Simulation summary

| Compound | Space group | System | experimental value | Method | Remark | Result |
|---|---|---|---|---|---|---|
| EuTi<sub>2</sub>As<sub>2</sub> | I4/mmm, tetragonal | - | - | PBE | - | maximum local magnetic moment 6.75 Bohr magnetons; magnetisation μ<sub>0M</sub> 0.00 T; magnitude of the spin polarization at the Fermi level 0.0 %; energy by which FM order is favored over the best competing order -3 meV per magnetic atom |
| CaRu<sub>3</sub>As<sub>2</sub> | P6/mmm, hexagonal | - | - | r2SCAN+rVV10 | - | V/N 16.9 Å^3/atom |
| NaAlSiS<sub>4</sub> | I-4, tetragonal | - | - | r2SCAN | - | electronic dielectric permittivity ε<sub>el</sub> (r2SCAN meta-GGA) 3.97 |
| CsCu<sub>2</sub>I<sub>3</sub> | Cmcm, orthorhombic | - | - | r2SCAN+rVV10 | - | E<sub>f</sub> -0.73 eV/atom |
| LuMn<sub>4</sub>Si<sub>2</sub> | P4<sub>2</sub>/mnm, tetragonal | - | - | r2SCAN | - | magnetization M 0.00 μB/atom |
| ordered Ba<sub>0.5</sub>Ca<sub>0.5</sub>MnO<sub>3</sub> | P-62c, hexagonal | - | - | r2SCAN+U | - | V/N 11.9 Å^3/atom |
| PaPtGe | Cm | no spin | - | r2SCAN | - | V/N 19.9 Å^3/atom |
| Mn<sub>6</sub>FeIr<sub>3</sub> | Cmmm, orthorhombic | - | - | r2SCAN | - | E<sub>f</sub> -0.32 eV/atom |
| CoAl<sub>3</sub>O<sub>6</sub> | R3, rhombohedral | - | - | r2SCAN+U | - | bulk modulus 259 GPa |
| TaO2 | P21/c | compare: mixture | - | LDA against the same mixture | - | E(compound) − E(competing-phase mixture) in DFT-LDA 10 meV/atom |
| double perovskite Sr<sub>2</sub>YSbO<sub>6</sub> | - | - | - | r2SCAN | - | E<sub>f</sub> -2.94 eV/atom |
| Li<sub>2</sub>TcI<sub>6</sub> | C2/m, monoclinic | - | - | PBE | - | μ_0M (PBE) 0.00 T |
| FeCrO(PO<sub>4</sub>) | C2/c, monoclinic | - | - | r2SCAN+U | - | crystal density 4.12 g/cm^3; energy relative to the most stable decomposition products 5 meV/atom |
| La<sub>2</sub>Al<sub>2</sub>Br | R-3m, rhombohedral | - | - | PBE | - | magnetization M 0.00 μB/atom |
| Cu<sub>2</sub>AlTe<sub>2</sub>I | I-4m2, tetragonal | - | - | r2SCANh | - | V/N 27.5 Å^3/atom |
| Na<sub>2</sub>Mg<sub>3</sub>C<sub>6</sub>Cl<sub>8</sub> | P-3m1, trigonal | - | - | r2SCAN+rVV10 | - | shear modulus μ 25 GPa; modulus of elasticity in tension 63 GPa |
| Ba<sub>2</sub>ZnN<sub>2</sub> | I4/mmm, tetragonal | - | volume 22.51 Å³/atom (diffraction) | r2SCAN | - | V/N 22.5 Å^3/atom |
| TlCrS<sub>2</sub> | R-3m, rhombohedral | - | TlCrS2 (phase not stated): saturation moment per atom 0.497 μB (powder, 3 K) | r2SCAN+rVV10 | the magnetic order is undecided | magnetization M 0.75 μB/atom |
| Na<sub>2</sub>CuBe<sub>3</sub>P<sub>3</sub> | R3m, rhombohedral | - | - | r2SCAN+rVV10 | - | magnetization M 0.00 μB/atom |
| K<sub>9</sub>Rh<sub>2</sub>O<sub>9</sub> | P1, triclinic | - | - | r2SCAN | - | E<sub>f</sub> -1.27 eV/atom |
| Cs<sub>2</sub>BeO<sub>2</sub> | P2<sub>1</sub>/c, monoclinic | - | - | HSE06 | - | computed E<sub>g</sub>^dir 3.87 eV; crystal density 4.37 g/cm^3; energy relative to the most stable decomposition products -34 meV/atom |
| 2H-BaMnO<sub>3</sub> | P6<sub>3</sub>/mmc, hexagonal | - | BaMnO3 (β, hexagonal, P63/mmc): density 6.07 g/cm³ (pycnometry) | HSE06 | - | crystal density 5.83 g/cm^3 |
| GaI | Fm-3m, cubic | - | - | r2SCAN | - | crystal density 4.59 g/cm^3; energy of cohesion 2.34 eV/atom |
| double perovskite Ba<sub>2</sub>CaMoO<sub>6</sub> | - | - | - | PBE | - | E<sub>f</sub> -2.69 eV/atom |
| LiCuVF7 | P-1 | - | - | r2SCAN+U | - | V/N 11.2 Å^3/atom |
| NaTlMn<sub>2</sub>O<sub>8</sub> | I-4, tetragonal | - | - | HSE06 | - | computed VBM–CBM gap 1.81 eV |
| Lu<sub>2</sub>Te<sub>3</sub> | Fddd, orthorhombic | - | density 7.8 g/cm³ | r2SCAN+D4 | - | crystal density 7.41 g/cm^3 |
| CdAsO<sub>2</sub>F | P4/nmm, tetragonal | - | - | r2SCAN | - | crystal density 5.98 g/cm^3; energy relative to the most stable decomposition products 215 meV/atom; energy of cohesion 3.55 eV/atom |
| USiSe | I4/mmm, tetragonal | - | - | r2SCAN | the crystal is unstable | energy release (−ΔE) for reaction with water ice 3.70 eV per molecule |
| Na<sub>3</sub>BS<sub>3</sub> | Cc, monoclinic | - | - | PBE | - | magnetization M 0.00 μB/atom |
| YPtZn<sub>2</sub> | Cmcm, orthorhombic | - | - | r2SCAN | - | magnetization M 0.00 μB/atom |
| LiBiP<sub>2</sub>O<sub>7</sub> | P1, triclinic | - | - | r2SCAN | - | crystal density 4.61 g/cm^3; energy relative to the most stable decomposition products 21 meV/atom; energy of cohesion 5.01 eV/atom |